Calculated properties

Compound	Space group	System	Theory	Remark	Result	lab value
NaLiCdO2	C2/m	(001) in-plane biaxial strain of +1.5%	DFT-r2SCAN	-	frequency of the lowest Γ-point optical mode (negative values denote imaginary frequencies) 49.97 cm^-1	-
TaPt3	Fmmm	-	DFT-HSE06	-	density of states N(E) averaged over approximately EF ± 0.4 eV 0.283 states/eV per atom	-
Ge5SiC2	R3m	-	DFT-HSE06	-	ΔHf 0.54 eV per atom	-
zinc-blende CdTe	F-43m	+2.25% shear strain between [001] and [110]	PBEsol+D3(BJ)	-	strain energy per atom 1.044 meV per atom; shear stress τ 0.446 GPa	-
RbAsH2	Imm2	-	DFT-r2SCAN	-	hole effective mass (harmonic mean over directions) 0.631 m0	-
NbRuC	P3m1	-	DFT-HSE06	doubtful: it includes the strain energy of another functional's geometry	ΔHf -0.16 eV per atom	-
Ba2SrIn3Sn3H3	R3	-	PET-OMat-S (machine-learned potential)	-	speed of sound (shear waves, polycrystal) 2.038 km s⁻¹; θD^el 225.3 K	-
GaAl3N4	P3m1	-	DFT-r2SCAN	-	frequency of the lowest Γ-point optical mode (negative values denote imaginary frequencies) 139.1 cm^-1; mean κ_lat (T = 300 K) 161.9 W/mK; in-plane (⊥ c) lattice thermal conductivity at 300 K 199.5 W/mK; c-axis lattice thermal conductivity at 300 K 86.80 W/mK; mean phonon thermal conductivity κph at 300 K, excluding phonon-isotope scattering 168.4 W/mK	-
β-TeO3	-	-	PET-OMAD-S (machine-learned potential)	-	atomic volume 12.2 Å^3/atom	volume 11.35 Å³/atom (diffraction)
Sm2ZnAl	Cmmm	-	DFT-PBEsol	-	net spin moment 2.98 μB per atom	-
R-Nb2O5	C2/m	-3% uniaxial strain along [001]	r2SCAN+D3(BJ)-ATM	without LO-TO splitting	top zone-centre optical mode 822 cm^-1	unstrained Nb2O5 (N, C2/m): highest zone-centre phonon 995 cm⁻¹ (298 K)
Sc2PdRh	P4/mmm	-	DFT-HSE06	-	frequency of the lowest Γ-point optical mode (negative values denote imaginary frequencies) 99.09 cm^-1	-
MgRhAl	P-62m	-	PET-MAD-S 1.6 (machine-learned potential)	-	c44 60.26 GPa; isotropic Poisson ratio (VRH) 0.323; polycrystalline longitudinal elastic wave velocity vl 5.540 km s⁻¹; speed of sound (shear waves, polycrystal) 2.833 km s⁻¹; θD^el 374.0 K	-
ordered GaAs0.25P0.25Sb0.5	I-4	-	PET-OMAD-S (machine-learned potential)	without LO-TO splitting	top zone-centre optical mode 338 cm^-1	-
BaRh2Si	R-3m	-	SCAN+rVV10	-	density of states N(E) averaged over approximately EF ± 0.2 eV 0.413 states/eV per atom; mean carrier speed at the Fermi energy 4.548 10⁵ m/s	-
MgCdZnO3	P3m1	-	DFT-r2SCAN	doubtful	hole effective mass (harmonic mean over directions) 0.772 m0	-
BiSbTe2Br2	Pm	-	rVV10	-	atomic volume 35.7 Å^3/atom	-
RuWCN	I41md	with the lattice vectors of TiWCN	DFT-r2SCAN	-	average nearest-neighbor distance 2.022 angstrom; average Ru-site bond length (6 nearest neighbors) 2.176 angstrom	-
Ac3LuO4Se2	Cm	-	r2SCAN+D3(BJ)	doubtful: it includes the strain energy of another functional's geometry	Ac2O2Se–Lu2O2Se mixing energy (P-3m1 endmembers as reference) 67.16 meV per atom	-
SrCdAg5	I-4m2	-	TM	-	ΔHf -0.12 eV per atom	-
CaYCuS3	C2/m	-	SevenNet-l3i5 (machine-learned potential)	-	ΔHf -1.60 eV per atom	-
ZnGaPO	Pca21	-	DFT-r2SCAN	-	orientationally averaged electronic relative permittivity εr,∞ 7.202; direction-averaged n(0) 2.684	-
CsAuZnSe2	Cmme	-	DFT-HSE06	-	atomic volume 30.1 Å^3/atom	-
CaPdO3	Cmcm	-	DFT-PBEsol	-	atomic volume 11.1 Å^3/atom	-